Simulation summary

- tetragonal Ca4PBiO (#107): PET-MAD-S 1.6 (machine-learned potential) (remark: without LO-TO splitting) top zone-centre optical mode 385 cm⁻¹
- PtNiAu2 (P2/m): MACE-MPA-0 (machine-learned potential) (remark: without LO-TO splitting) top zone-centre optical mode 188 cm⁻¹
- rhombohedral TiTaB2 (#166): MACE-MPA-0 (machine-learned potential) (remark: without LO-TO splitting) top zone-centre optical mode 625 cm⁻¹
- orthorhombic TiZrO4 (#65), uniaxial strain ε = -1.5% along [001]: rigid-ion Morse (force field) (remark: without LO-TO splitting) top zone-centre optical mode 915 cm⁻¹ [measured: unstrained TiZrO4 (zirconium titanate, Zr/Ti disordered, Pbcn): highest zone-centre phonon = 790 cm⁻¹ (powder, Raman spectroscopy)]
- elpasolite AlNaK2F6, +1% equibiaxial strain in (111): GGA-PBEsol (remark: without LO-TO splitting) top zone-centre optical mode 568 cm⁻¹ [measured: unstrained AlNaK2F6 (Fm-3m): highest zone-centre phonon = 590 cm⁻¹ (infrared band)]
- trigonal CuAl2 (#164), -1% equibiaxial strain in (0001): PET-OMat-S (machine-learned potential) (remark: without LO-TO splitting) top zone-centre optical mode 345 cm⁻¹
- trigonal CuMgNF (#156): SevenNet-0 (machine-learned potential) (remark: without LO-TO splitting) top zone-centre optical mode 737 cm⁻¹
- orthorhombic Al2In3As5 (#44): MACE-MPA-0 (machine-learned potential) (remark: without LO-TO splitting) top zone-centre optical mode 334 cm⁻¹
- FeSe, atomically thin sheet, isotropic in-plane strain of +1%: LDA (remark: doubtful; without LO-TO splitting) top zone-centre optical mode 352 cm⁻¹
- rhombohedral SnPbPSb (#160): revPBE+D3(BJ) (remark: without LO-TO splitting) top zone-centre optical mode 356 cm⁻¹
- tetragonal Ni2LuSi2 (#139), -3% equibiaxial strain in (001): GGA-PBEsol (remark: without LO-TO splitting) top zone-centre optical mode 443 cm⁻¹
- orthorhombic SnTi2O6 (#21): GGA-PBEsol (remark: without LO-TO splitting) top zone-centre optical mode 959 cm⁻¹
- tetragonal Nb2SrO6 (#123), +0.75% equibiaxial strain in (001): GGA-PBEsol (remark: without LO-TO splitting) top zone-centre optical mode 859 cm⁻¹
- rhombohedral YLiF2I2 (#160): PBE+D3(BJ) (remark: without LO-TO splitting) top zone-centre optical mode 557 cm⁻¹
- Sn3Si2GeS12 (P2), at 2.5 GPa: r²SCAN (remark: without LO-TO splitting) top zone-centre optical mode 546 cm⁻¹
- h-BN, -1% equibiaxial strain in (0001): rev-vdW-DF2 (remark: without LO-TO splitting) top zone-centre optical mode 1402 cm⁻¹ [measured: unstrained BN (hexagonal, P63/mmc): highest zone-centre phonon = 1370 cm⁻¹ (Lorentz oscillator parameters from literature infrared data)]
- monoclinic V3NbSi3Ge (#6): PET-OMat-S (machine-learned potential) (remark: without LO-TO splitting) top zone-centre optical mode 409 cm⁻¹
- tetragonal CdKSb (#129), +1.5% [110] uniaxial strain, lateral dimensions fixed: r²SCAN (remark: without LO-TO splitting) top zone-centre optical mode 142 cm⁻¹
- Si2GeN4 (P1), +1% uniaxial strain along [010]: r²SCAN (remark: without LO-TO splitting) top zone-centre optical mode 1022 cm⁻¹
- SrZnSn2O6 (P4/mmm): GGA-PBE (remark: without LO-TO splitting) top zone-centre optical mode 804 cm⁻¹
- zinc-blende SnGe, at a pressure of 3 GPa: GGA-PBEsol (remark: without LO-TO splitting) top zone-centre optical mode 243 cm⁻¹
- Al2GaSb2As (P3m1): PBE+D3(BJ) (remark: without LO-TO splitting) top zone-centre optical mode 361 cm⁻¹
- trigonal Zn3HgSe2Te2 (#156): PBEsol+D3(BJ) (remark: without LO-TO splitting) top zone-centre optical mode 235 cm⁻¹
- trigonal AlGa2BAs4 (#156): PET-OMAD-S (machine-learned potential) (remark: without LO-TO splitting) top zone-centre optical mode 595 cm⁻¹
- MoSi2-type Ni2Ta, +2.25% equibiaxial strain in (100): GGA-PBE (remark: without LO-TO splitting) top zone-centre optical mode 228 cm⁻¹
- Ag6GeWS8 (Pm): PET-OMat-S (machine-learned potential) (remark: without LO-TO splitting) top zone-centre optical mode 440 cm⁻¹
- α2-AlTi3: GGA-PBEsol (remark: without LO-TO splitting) top zone-centre optical mode 322 cm⁻¹
- cubic InLi2La (#225), at a pressure of 1 GPa: PET-OMat-S (machine-learned potential) (remark: without LO-TO splitting) top zone-centre optical mode 317 cm⁻¹
- B2NP (R3m): PET-MAD-S 1.6 (machine-learned potential) (remark: without LO-TO splitting) top zone-centre optical mode 1007 cm⁻¹
- AuAlO2 (R-3m): GGA-PBE (remark: without LO-TO splitting) top zone-centre optical mode 572 cm⁻¹
- quartz-type GeO2: PET-OMat-S (machine-learned potential) (remark: without LO-TO splitting) top zone-centre optical mode 885 cm⁻¹ [measured: highest zone-centre phonon = 960 cm⁻¹ (Raman)]
- MgAg2La (Fm-3m): PET-OMat-S (machine-learned potential) (remark: without LO-TO splitting) top zone-centre optical mode 162 cm⁻¹